ordered Hf0.5Zr0.5Ge0.5Si0.5O4 in I-4, #82 was studied in PBE, where its calculated bandgap equals 4.05 eV. zinc tin trioxide in C2/m, #12 was studied in MACE-MPA-0 (machine-learned potential) (remark: without LO-TO splitting), where its highest Γ-point phonon frequency equals 668 cm^-1. Within PET-OMat-S (machine-learned potential), Cs2AgYBr6 in P4/mmm is found to have a heat of formation of -1.69 eV/atom. Within LDA, ordered Ta0.5Nb0.5N in C2/m, #12 is found to have a N(E) within ~0.2 eV of E_F of 0.361 states/eV per atom. tetragonal LaOBiS2 (+0.75% uniaxial strain along [110]) was studied in PBE+D3(BJ) (remark: without LO-TO splitting), where its highest Γ-point phonon frequency equals 489 cm^-1. Within MACE-MPA-0 (machine-learned potential), BiRu3Hf3As2 in P3, #143 is found to have a polycrystalline shear modulus in the Voigt-Reuss-Hill approximation of 60.12 GPa, a Young's modulus (Voigt–Reuss–Hill average) of 161.7 GPa, an elastic tensor component C11 of 263.0 GPa, an elastic tensor component C12 of 136.5 GPa, an elastic tensor component C13 of 137.9 GPa and an elastic tensor component C33 of 216.1 GPa. Within PBE0@PBE, ordered AlAs0.25Sb0.75 in I-42m, #121 is found to have a calculated bandgap of 2.24 eV. NbV2MoO6 in R3 was studied in PBEsol (remark: doubtful), where its N(E) within ~0.2 eV of E_F equals 0.579 states/eV per atom, its spin polarization around the Fermi energy equals -19.55 % and its largest atomic spin magnetic moment equals 1.202 μB. Within PET-OMat-S (machine-learned potential), Zn5FeTe6 in P3m1, #156 is found to have a bulk elastic modulus of 42 GPa. Within PBE, NbV2TiO8 in Pm, #6 is found to have a calculated bandgap of 0.00 eV. FeAg in P4/mmm was studied in rSCAN, where its volume equals 14.9 A^3/atom. ordered W0.25Mo0.75S2 in Imm2, #44 was studied in PET-OMat-S+D3(BJ) (machine-learned potential), where its heat of formation equals -1.00 eV/atom. Within PBEsol, Nb3Hf2N5 in R-3m, #166 (at 10 GPa) is found to have a calculated bandgap of 0.00 eV. ZnNi2Ti in Fm-3m, #225 was studied in rev-vdW-DF2, where its N(E) within ~0.2 eV of E_F equals 0.784 states/eV per atom and its average Fermi velocity equals 3.433 10⁵ m/s. A sheet of ReSeTe was studied in r2SCAN, where its work function equals 4.18 eV. beta′-molybdic anhydride (+0.5% biaxial strain in the (001) plane) was studied in PBEsol, where its strain-induced change in total energy equals 0.170 meV atom⁻¹ and its mean in-plane stress (negative in compression) equals 0.365 GPa. LaMn2Ag3 in P6/mmm was studied in PBE, where its N(E) within ~0.2 eV of E_F equals 0.863 states/eV per atom, its spin polarization around the Fermi energy equals -45.70 % and its largest atomic spin magnetic moment equals 4.186 μB. Zr8N5 in P-4m2, #115 was studied in PET-OMat-S (machine-learned potential), where its polycrystalline shear modulus in the Voigt-Reuss-Hill approximation equals 82.71 GPa, its Young's modulus (Voigt–Reuss–Hill average) equals 212.5 GPa, its elastic tensor component C11 equals 305.9 GPa, its elastic tensor component C12 equals 119.2 GPa, its elastic tensor component C13 equals 98.29 GPa and its elastic tensor component C33 equals 247.5 GPa. Within r2SCAN, FeRuBi2O6 in R3, #146 (+3% uniaxial strain along [0001], other dimensions held) is found to have a magnetic moment per atom of 0.41 Bohr magnetons per atom. ordered PbSe0.5Te0.5 in Pmn21, #31 was studied in rev-vdW-DF2 (remark: doubtful), where its hole conductivity effective mass (directional harmonic mean) equals 0.144 m0. NbSn2InO6 in P4/mmm, #123 was studied in r2SCAN (remark: doubtful), where its conduction-band effective mass equals 0.46 m0. MgBaTe2O7 in Ama2, #40 (+1.5% uniaxial strain along [100]) was studied in r2SCAN, where its volume equals 14.2 A^3/atom. Experimentally, unstrained MgBaTe2O7 (Ama2) has a volume of 14.04 Å³/atom (296 K, diffraction). Within PBE, rocksalt sodium fluoride in Fm-3m, #225 (-2% biaxial strain in the (111) plane) is found to have a strain-induced change in total energy of 3.602 meV atom⁻¹ and a mean in-plane stress (negative in compression) of -1.939 GPa. 3C-carborundum (+3% biaxial strain in the (001) plane) was studied in GFN1-xTB (tight binding), where its volume equals 11.7 A^3/atom. As measured, unstrained SiC (F-43m) has a volume of 10.35 Å³/atom (diffraction). Within HSE06@PBE, CdZn3SO3 in Pm (+1.5% biaxial strain in the (001) plane, other dimensions held) is found to have a calculated lowest direct bandgap of 1.451 eV. Within r2SCAN, BaSr2Ti3O9 in P-3m1 is found to have a calculated lowest direct bandgap of 2.393 eV. BaTiO3 in Amm2 (-1.2% biaxial strain in the (001) plane) was studied in PET-MAD-S 1.6 (machine-learned potential), where its strain-induced change in total energy equals 3.961 meV atom⁻¹ and its mean in-plane stress (negative in compression) equals -4.163 GPa. MnCoP in P-62m, #189 was studied in PBEsol, where its volume equals 10.9 A^3/atom. In experiments on MnCoP (Pnma), the volume is 11.64 Å³/atom (diffraction). NiIrTa in Pnma, #62 was studied in LDA, where its N(E) within ~0.4 eV of E_F equals 0.775 states/eV per atom. Within PBE, CuNi in P-6m2, #187 is found to have a unit-cell parameter a of 2.509 Å, a lattice parameter c of 4.168 Å, a theoretical density of 8.932 g/cm3, an average nearest-neighbor distance ⟨d_NN⟩ of 2.509 Å and a shortest Ni nearest-neighbor distance of 2.509 Å. Within LDA, NiRuSi2 in P21, #4 is found to have a volume of 11.8 A^3/atom. lead(II) zirconate in Pnma, #62 (+3% uniaxial strain along [010]) was studied in mBJ, where its calculated bandgap equals 3.65 eV.